First-principles data

Formula & Space group & Functional & Remark & Result & measured \\
\hline
Sc$_2$Ti$_2$CSb$_2$ & I4/mmm, #139 & DFT (r2SCAN) & - & elastic stiffness constant C$_{11}$ 177 GPa; elastic stiffness constant C$_{12}$ 48.2 GPa; elastic stiffness constant C$_{13}$ 43.3 GPa; elastic stiffness constant C$_{33}$ 224 GPa; elastic stiffness constant C$_{44}$ 36.9 GPa; elastic stiffness constant C$_{66}$ 61.0 GPa & - \\
Mn(H2PO4)2·2H2O & P21/c & hybrid DFT (HSE06) & - & largest sphere-integrated Mn moment magnitude 4.30 μ_B & - \\
Ho$_4$Ir$_7$Ge$_6$ & Im$\bar{3}$m, #229 & DFT (r2SCAN) & - & bulk elastic modulus 177 GPa & - \\
C3H6N8 & P-1 & hybrid DFT (HSE06) & - & calculated bandgap energy 5.27 eV & - \\
Rb$_2$NaBi & P6$_3$/mmc, #194 & r2SCAN+rVV10 & - & number of 4p electrons per rubidium atom in filled states 6.0; occupied Rb 4p band center relative to the valence band maximum -12.22 eV; number of 6s electrons per bismuth atom in filled states 1.8; occupied Bi 6s band center relative to the valence band maximum -9.11 eV; number of 6p electrons per bismuth atom in filled states 4.7; occupied Bi 6p band center relative to the valence band maximum -0.51 eV & - \\
CsKHI$_3$ & Cmcm, #63 & r2SCAN+rVV10 & - & calculated bandgap energy 4.03 eV & - \\
Cs$_2$HgZn$_2$H$_6$ & P$\bar{1}$, #2 & DFT (r2SCAN) & - & number of 5p electrons per cesium atom in filled states 6.0; occupied Cs 5p band center relative to the valence band maximum -7.89 eV; number of 5d electrons per mercury atom in filled states 10; occupied Hg 5d band center relative to the valence band maximum -5.16 eV; number of 3d electrons per zinc atom in filled states 10; occupied Zn 3d band center relative to the valence band maximum -5.58 eV & - \\
RaIn2O4 & P21/m & r2SCAN shifted to the HSE06 gap & - & refractive index at 589 nm for light polarized along b 1.98; refractive index at 589 nm normal to the ab plane 1.99; refractive index along the a axis at 589 nm 2.00 & - \\
Cu3Au-type Ni$_3$In & - & DFT (r2SCAN) & metallic, and in good metals electrons carry most of the heat & carrier thermal conductivity LσT at 300 K calculated with PBEsol 67 W m-1 K-1; B/G ratio 2.25; speed of longitudinal sound waves 5.37 km/s; transverse sound velocity 2.84 km/s; mean acoustic wave velocity 3.17 km/s; θ$_D$ 405 K; minimum lattice thermal conductivity 1.1 W m-1 K-1 & Ni3In (P63/mmc): Debye temperature 297 K (single crystal, calorimetric, low-temperature specific heat) \\
olivine MgFeSiO$_4$ & - & r2SCAN+U & - & elastic stiffness constant C$_{11}$ 198 GPa; elastic stiffness constant C$_{12}$ 82.5 GPa; elastic stiffness constant C$_{13}$ 85.9 GPa; elastic stiffness constant C$_{22}$ 223 GPa; elastic stiffness constant C$_{23}$ 85.7 GPa; elastic stiffness constant C$_{33}$ 307 GPa & - \\
ordered LaIn$_{0.25}$Ga$_{0.75}$ & R$\bar{3}$m, #166 & DFT (r2SCAN) & - & La 5d partial density of states at the Fermi level per eV per La atom 0.57; La 4f partial density of states at the Fermi level per eV per La atom 0.067; In 5s partial density of states at the Fermi level per eV per In atom 0.035; In 5p partial density of states at the Fermi level per eV per In atom 0.19; Ga 4s partial density of states at the Fermi level per eV per Ga atom 0.030; Ga 4p partial density of states at the Fermi level per eV per Ga atom 0.27 & - \\
Y$_3$IrPd$_2$Sn$_3$ & P$\bar{6}$2m, #189 & DFT (r2SCAN) & - & average imaginary part of the interband relative permittivity (800–2500 nm) 14 & - \\